Calculated properties

formula & space group & system & functional & remark & result & measured \\
\hline
Lu2AlNbO7 & Cm & +0.8% biaxial strain in the (001) plane & r2SCAN & - & V/N 14.3 Å³ per atom & - \\
NaCl-type scandium antimonide & - & - & MS1 & - & V/N 25.4 Å³ per atom & volume 25.05 Å³/atom (diffraction) \\
CePtIn2 & Cmcm & - & PBEsol & - & density ρ 10.68 g/cm3; mean nearest-neighbor separation 2.830 Å; cell parameter a 4.577 Å; lattice parameter b 10.50 Å; cell parameter along the c axis 7.310 Å; Pt-site bond length averaged over the 9 nearest neighbours 2.913 Å & - \\
Mn$_{2}$Fe$_{3}$Co$_{3}$ & R$\bar{3}$m & - & PET-OMat-S (machine-learned potential) & - & elastic constant C$_{44}$ 95.72 GPa; ν$_{VRH}$ 0.137; longitudinal wave velocity of the polycrystalline aggregate 5.368 km/s; transverse acoustic velocity v$_{T}$ in polycrystalline form 3.480 km/s; Debye temperature from elastic wave velocities 521.3 K & - \\
MgAgZn$_{2}$Se$_{4}$ & Ama2 & - & r2SCAN+SOC & - & V/N 24.4 Å³ per atom & - \\
TaVN$_{2}$ & P$\bar{3}$m1 & - & LAK & doubtful: it includes the strain energy of another functional's geometry & ΔE$_{f}$ -0.99 eV per atom & - \\
Zr$_{3}$Zn$_{4}$Si$_{2}$ & P$\bar{6}$2m & - & OFR2 & - & V/N 16.2 Å³ per atom & - \\
InGa2Al3As6 & P3m1 & - & r2SCAN & - & m$_{h}$* (harmonic average over directions) 0.264 m_0 & - \\
hexaindium heptasulfide & P2$_{1}$/m & - & r2SCAN & - & d$_{min}$(In–first shell) 2.532 Å; longest center-to-vertex distance in the In coordination polyhedron 3.096 Å & - \\
CoCu$_{8}$ & I4/mmm & - & LDA & doubtful: it includes the strain energy of another functional's geometry & ΔE$_{f}$ 0.11 eV per atom & - \\
Rb$_{2}$KAg$_{3}$Sb$_{2}$ & R$\bar{3}$m & - & PBEsol & without LO-TO splitting & highest phonon wavenumber at q = 0 (without LO–TO splitting) 202 cm^-1 & - \\
MgHg$_{4}$Zn$_{2}$Te$_{7}$ & Imm2 & - & MACE-MPA-0 (machine-learned potential) & - & ΔE$_{f}$ -0.36 eV per atom & - \\
Cu$_{2}$CdSnTe$_{4}$ & I$\bar{4}$2m & - & PET-OMat-S (machine-learned potential) & - & V/N 31.1 Å³ per atom & - \\
T′-phase lanthanum cuprate & - & - & optB88-vdW & - & mean density of states in a window of roughly ±0.2 eV centred on E$_{F}$ 0.144 states/eV per atom & - \\
Ga$_{2}$AlAs$_{3}$ & Cm & - & WC & doubtful: it includes the strain energy of another functional's geometry & E − E(Cmc21 order, 33% unlike pairs) 0.617 meV/atom & - \\
NaCdBr3 & R-3 & - & r2SCAN & - & bulk elastic modulus 25 GPa & - \\
CoNiAg$_{2}$ & P$\bar{6}$m2 & - & MACE-MPA-0 (machine-learned potential) & - & elastic constant C$_{44}$ 34.01 GPa; ν$_{VRH}$ 0.338; longitudinal wave velocity of the polycrystalline aggregate 4.440 km/s; transverse acoustic velocity v$_{T}$ in polycrystalline form 2.199 km/s; Debye temperature from elastic wave velocities 300.3 K & - \\
Mo2WIn3O12 & C2/m & - & r2SCAN & - & calculated bandgap energy 0.36 eV & - \\
AgC2N3 & Cmcm & -1% uniaxial strain along [001] & PBEsol & - & V/N 14.6 Å³ per atom & unstrained AgC2N3 (Pnma): volume 14.53 Å³/atom (diffraction) \\
Zr$_{3}$TaV$_{8}$ & R3m & - & SevenNet-0 (machine-learned potential) & - & ΔE$_{f}$ 0.03 eV per atom & - \\
AgSbS2 & I41/amd & - & r2SCAN & - & V/N 21.1 Å³ per atom & AgSbS2 (C2/c): volume 23.17 Å³/atom (diffraction) \\
Nb$_{2}$Co$_{3}$NiSi$_{6}$ & R3m & cell parameters taken from V$_{2}$Co$_{3}$NiSi$_{6}$ & r2SCAN & - & mean density of states in a window of roughly ±0.4 eV centred on E$_{F}$ 0.334 states/eV per atom & - \\
LuNdO$_{2}$ & R$\bar{3}$m & cell parameters taken from GdNdO$_{2}$ & rMS-RPBEl & - & magnetic moment 1.00 μB per atom & - \\
FeCo5Pd & R3m & -0.8% uniaxial strain along [11-20] & EAM (force field) & - & V/N 11.8 Å³ per atom & - \\
HfAu4 & I4/m & on the lattice of TiAu4 & r2SCAN+SOC & - & mean density of states in a window of roughly ±0.2 eV centred on E$_{F}$ 0.235 states/eV per atom & - \\
SrP6 & Pm-3m & - & PBEsol & - & V/N 26.1 Å³ per atom & - \\
Zr$_{5}$SSe$_{9}$ & P3m1 & - & HISS & - & calculated minimum direct band gap 2.060 eV & - \\
Cu$_{3}$AsS$_{4}$ & Pc & - & OFR2 & - & calculated bandgap energy 0.00 eV & Cu3AsS4 (phase not stated): band gap 1.24 eV (298 K) \\
MgCd$_{2}$HgTe$_{4}$ & P3m1 & - & PET-OMat-S (machine-learned potential) & - & elastic constant C$_{44}$ 10.70 GPa; ν$_{VRH}$ 0.330; longitudinal wave velocity of the polycrystalline aggregate 2.996 km/s; transverse acoustic velocity v$_{T}$ in polycrystalline form 1.510 km/s; Debye temperature from elastic wave velocities 152.7 K & - \\
Mg2LuTaO6 & R3 & - & PBEsol & - & V/N 11.4 Å³ per atom & - \\
WNbSeTe$_{3}$ & P3m1 & - & vdW-DF-cx & - & mean density of states in a window of roughly ±0.4 eV centred on E$_{F}$ 0.505 states/eV per atom & - \\
plutonium monosilicide & Fm$\bar{3}$m & - & LDA & not the ground state & ΔE$_{f}$ 0.01 eV per atom & - \\